Computed values

Q: What does r²SCAN give for VTaO5 [C2/c, #15] (remark: without LO-TO splitting)?
A: The highest zone-center phonon is 1025 cm-1.

Task: estimate the WC result for cubic magnesium peroxide (+3% uniaxial deformation along [001]).
Answer: energy relative to the unstrained cell 5.319 meV/atom and uniaxial stress, positive in tension 5.697 GPa

Q: What does r²SCAN+rVV10 give for Hf2Ti3NbN6 [P-3m1, #164]?
A: The volume is 10.4 Å³/atom.

Q: What does PET-OMat-S (machine-learned potential) give for Na2AcYTe4 [P2/m, #10]?
A: The volume is 34.9 Å³/atom.

Q: What does SOGGA give for Au4CuIn [C2/m, #12]?
A: The volume is 16.5 Å³/atom.

Task: estimate the MACE-MPA-0 (machine-learned potential) result for Ga7P3As3Sb [R3m, #160] (remark: without LO-TO splitting).
Answer: highest zone-center phonon 355 cm-1

Q: What does GGA-PBEsol give for Cs6OSe2 [P-3m1, #164]?
A: The shear modulus (Hill average) is 7.54 GPa, the Young's modulus (Hill average) is 19.68 GPa, the elastic constant C11 is 30.48 GPa, the elastic constant C12 is 9.63 GPa and the elastic constant C13 is 11.46 GPa.

Task: estimate the GGA-PBEsol result for In2Ga2S2TeSe [Pm, #6].
Answer: volume 24.3 Å³/atom

Q: What does HSE give for Ba3In2O5Se [P4/mmm, #123] (remark: without LO-TO splitting)?
A: The highest zone-center phonon is 694 cm-1.

Q: What does r²SCAN give for Mg2ZnO3 [Immm, #71] (strained +3.6% in shear between [010] and [100])?
A: The mean lattice thermal conductivity at 300 K is 17.36 W/(m K) and the mean lattice thermal conductivity at 300 K with a single isotope of each element is 17.84 W/(m K).

Q: What does WC give for HfCoCuAl [Pmm2, #25]?
A: The calculated band gap is 0.00 eV.

When AlN (P63mc) at ambient pressure is measured, the volume is 10.43 Å³/atom (diffraction).
Q: What does PET-MAD-S 1.6 (machine-learned potential) give for cubic aluminum nitride [F-43m, #216] (P = 1.5 GPa)?
A: The volume is 10.4 Å³/atom.